Calculated properties

Formula & Symmetry & System & Theory & Remark & Result & experiment \\
\hline
Bi$_{2}$S$_{2}$Se & #166 & two-dimensional crystal, 2 ML & HSE06+D3 & - & CBM depth below vacuum 5.14 eV & - \\
CoC4N2H4Cl2 & - & sheet & DFT-HSE06 & - & IP 6.62 eV & - \\
Rh$_{2}$NiAl & #225 & - & DFT-PBEsol & without LO-TO splitting & ω$_{max}$(Γ) 314 cm⁻¹ & - \\
CuHgSeBr & Pmma & Sb substituting for Hg (site 2 of 2), 1 in 8 & PET-OMat-S+D3(BJ) (machine-learned potential) & - & substitution energy E$_{sub}$ 0.92 eV & - \\
ferroelectric LiTaO3 & R3c & - & SevenNet-l3i5+D3(BJ) (machine-learned potential) & - & atomic volume 10.6 Å³/atom & volume = 10.57 Å³/atom (293 K, diffraction) \\
Ba$_{2}$Pd$_{6}$SnP & #166 & neutral missing Ba atom (v$_{Ba}$), 30-atom supercell, referenced to the pure elements & BEEF-vdW & doubtful: it includes the strain energy of another functional's geometry & E$_{f}$ 3.27 eV & - \\
Cu3Au-type MnPd$_{3}$ (111) & - & film 8.9 angstroms in thickness & HISS & - & maximum site-projected spin moment 4.608 Bohr magnetons & - \\
W4Mo & I4/m & - & DFT-r2SCAN & - & atomic volume 15.9 Å³/atom & - \\